Calculated properties

AlGaO3 (space group R3c)
functional: PBEsol
mean atomic volume: 9 Å^3/atom

ordered Cd0.75Zn0.25S (space group No. 215)
functional: PBEsol
computed direct gap Eg,dir: 1.203 eV

AlGa2N3 (space group No. 44), (001) plane strained biaxially by +0.5%
functional: PBEsol
remark: without LO-TO splitting
highest optical phonon frequency at Γ: 692 cm⁻¹

Cu3In (space group No. 221), keeping the Cu3Ge lattice
functional: PET-MAD-S 1.6 (machine-learned potential)
bulk modulus: 188 GPa

chromium silicon tritelluride, nanosheet
functional: HSE06
valence band maximum below the vacuum level: 5.4 eV

Li2FeTe2 (space group No. 115)
functional: PET-OMat-S (machine-learned potential)
remark: not the ground state; without LO-TO splitting
highest optical phonon frequency at Γ: 340 cm⁻¹

PbSnSSe (space group R3m)
functional: PBEsol
mean atomic volume: 26 Å^3/atom

cobalt(III) phosphate (space group No. 152)
functional: PBE
mean atomic volume: 14 Å^3/atom

Ge4NF4Cl, nanosheet
functional: HSE06@PBE
computed direct gap Eg,dir: 4.350 eV

HfZrCSe (space group No. 160), (0001) biaxial strain, ε∥ = +2.4%, ε⊥ = 0
functional: PBE
remark: doubtful: the smearing may have much effect on the result
DOS at EF: 0.229 states/eV per atom

zinc blende ZnS (space group No. 216), (001) plane strained biaxially by +1%
functional: PBE0@PBE
computed band gap Eg: 4.2 eV
measured: unstrained ZnS (cubic, F-43m): band gap = 3.68 eV (298 K)

KLiBi2O6 (space group R32)
functional: PBEsol
crystallographic density Dx: 6.841 g/cc
mean NN distance: 2.154 Å
cell length a: 5.745 Å
unit-cell parameter c: 14.27 Å
average distance from the Bi site to its 6 nearest neighbors: 2.119 Å

HfSiC2 (space group No. 160), at a pressure of 6 GPa
functional: PET-OMat-S+D3(BJ) (machine-learned potential)
mean atomic volume: 13 Å^3/atom

ordered AlSe0.5S0.5, nanosheet, +3% in-plane biaxial strain
functional: revPBE
EA: 3.7 eV

CuPt-ordered GaP0.5As0.5 (space group No. 160)
functional: PBEsol
mean atomic volume: 22 Å^3/atom

ScTeCl, nanosheet, uniaxial strain of +1.2% in the sheet plane, transverse to the shortest primitive vector
functional: PBE
computed direct gap Eg,dir: 2.192 eV

In2Ga2SiO8 (space group No. 12)
functional: PBEsol
mean atomic volume: 12 Å^3/atom

BaSrHf2O6 (space group No. 44)
functional: PBE
formation energy per atom: -3.4 eV atom⁻¹

BaAl2TiO6 (space group No. 155)
functional: SevenNet-l3i5+D3(BJ) (machine-learned potential)
formation energy per atom: -2.7 eV atom⁻¹

TiW2NbC4 (space group No. 25), at a pressure of 5 GPa
functional: PBEsol
mean density of states in a window of roughly ±0.2 eV centred on EF: 0.672 states/eV per atom

HfZrN2 (space group P4/mmm)
functional: LDA (VWN)
mean density of states in a window of roughly ±0.2 eV centred on EF: 0.315 states/eV per atom
mean Fermi velocity ⟨vF⟩: 9.835 10⁵ m/s

hafnium indium carbide MAX phase
functional: PBEsol
mean atomic volume: 17 Å^3/atom

Ga3AlP3As (space group R3m)
functional: PBEsol
cell length a: 3.887 Å
unit-cell parameter c: 38.11 Å
crystallographic density Dx: 4.035 g/cc
mean NN distance: 2.367 Å
shortest As–neighbor distance in the first coordination shell: 2.411 Å
maximum first-shell bond length around arsenic: 2.446 Å

Cu3Au-type Pt3In
functional: PBE
crystallographic density Dx: 17.52 g/cc
mean NN distance: 2.863 Å
cell length a: 4.049 Å
average distance from the In site to its 12 nearest neighbors: 2.863 Å
measured: density = 18.33 g/cm³ (yixunite, given as specific gravity), a = 3.992 Å (L1_2)

RuCoNi (space group I4mm)
functional: PBE
remark: doubtful: it includes the strain energy of another functional's geometry
formation energy per atom: 0.2 eV atom⁻¹

dilithium carbonate (space group No. 12)
functional: PBEsol
mean atomic volume: 9 Å^3/atom
measured: Li2CO3 (C2/c): volume = 9.74 Å³/atom (diffraction)

NbTeF2 (space group No. 123)
functional: LDA
mean density of states in a window of roughly ±0.2 eV centred on EF: 0.562 states/eV per atom
mean Fermi velocity ⟨vF⟩: 4.683 10⁵ m/s

Mn3CdZn2 (space group No. 65)
functional: MACE-MPA-0 (machine-learned potential)
modulus of rigidity (Hill average): 45.93 GPa
modulus of elasticity (Hill average): 117.6 GPa
Poisson's ratio (Hill): 0.280
longitudinal wave speed cL in a polycrystal: 4.473 km s⁻¹
polycrystalline transverse sound velocity: 2.471 km s⁻¹
Debye temperature (elastic): 332.3 K

dimagnesium silicate (space group No. 164), under uniaxial strain of -1% in the [0001] direction
functional: PBEsol
mean transverse normal strain: 0.263 %

dinickel orthosilicate spinel, FM ordering
functional: PBE
cell length a: 8.124 Å
crystallographic density Dx: 5.191 g/cc
mean NN distance: 1.790 Å
measured: Ni2SiO4 (spinel, Fd-3m): a = 8.044 Å (single crystal, single-crystal X-ray diffraction), density = 5.35 g/cm³

MgFe2O4 (space group I41/amd), +2.4% biaxial strain in the (100) plane
functional: LDA+U
highest spin moment of any atom: 4.112 μ_B
measured: MgFe2O4 (spinel, Fd-3m): ordered moment = 3.89 μB (for Fe, Fe3+ on tetrahedral A site, 14 mol% Mg on A sites, neutron diffraction)

ZrTa2HfN4 (space group No. 65), at a pressure of 3 GPa
functional: PBE
cell length a: 6.321 Å
lattice parameter b: 8.949 Å
unit-cell parameter c: 3.166 Å
crystallographic density Dx: 12.76 g/cc
mean NN distance: 2.222 Å
average distance from the Hf site to its 6 nearest neighbors: 2.208 Å